Re2N (P63/mmc); r2SCAN; lattice parameter a 2.839 angstrom; c 9.809 angstrom [observed: a = 2.844, c = 9.796 Å]
amorphous 4:1:1 indium-gallium-zinc oxide, O atom (bonded to 2 In and 2 Ga at 1.95 to 2.28 Å), quenched, defect-free, sample ID 1; r2SCAN (remark: such values missed their lab check; a learned potential made the glass); ¹⁷O quadrupole coupling constant (C_Q) 1.95 MHz; asymmetry ηQ of the quadrupole coupling tensor 0.12